formula  symmetry  case  observed  method  calculated bandgap energy [eV]
In2GaAl2As5(11-20) surface  R3m, #160  t_film = 8.4 Å  -  DFT (PBE)  1.17
MgZn2O3  Cm  -  MgZn2O3 (alloy, P63mc): band gap = 3.99 eV (film, optical transmission)  PBE0  3.74
1T-SnSSe  -  nanosheet, 3 monolayers  SnSSe (alloy, P-3m1): band gap = 1.59 eV (nanostructure, diffuse reflectance)  DFT-LDA  0.65
MgZn3O4  P3m1  -  MgZn3O4 (alloy, P63mc): band gap = 3.83 eV (film, optical absorption)  DFT-LDA  1.21
HfSn2Se6  C2/m, #12  nanosheet, 2 monolayers  -  DFT (PBEsol)  0.26
rock-salt CaTe  Fm-3m  (001) surface, 18.9 Å film  bulk CaTe (Fm-3m): optical gap = 4.1 eV  PW91  1.57
1T-chromium ditelluride  P-3m1, #164  -  -  LDA (VWN)  0.00
lanthanum bismuthide (LaBi)  -  film with its surfaces parallel to the (001) planes, thickness ≈ 10 Å  -  HSE06 hybrid DFT  0.00
delta-TiH2  Fm-3m  -  band gap = 0 eV (metallic, no gap)  AM05  0.00
TiMoS4  P-1, #2  -  -  r2SCAN+rVV10  0.00
RbYCdAs2  Cmc2_1, #36  -  -  AM05  0.82
SnSi2  Imma  -  -  vdW-DF  0.00
Cu2SeTe  Pmm2, #25  nanosheet, 2 monolayers  -  DFT-LDA  0.00
In3As2Sb(11-20) surface  P3m1, #156  t_film = 4.4 Å  -  HSE06 hybrid DFT  1.98
MgCdZn2S4  P3m1, #156  -  -  HSE06@PBE  2.76
MoFe2B4(001) surface  Immm, #71  t_film = 6.3 Å  -  DFT (PBE)  0.00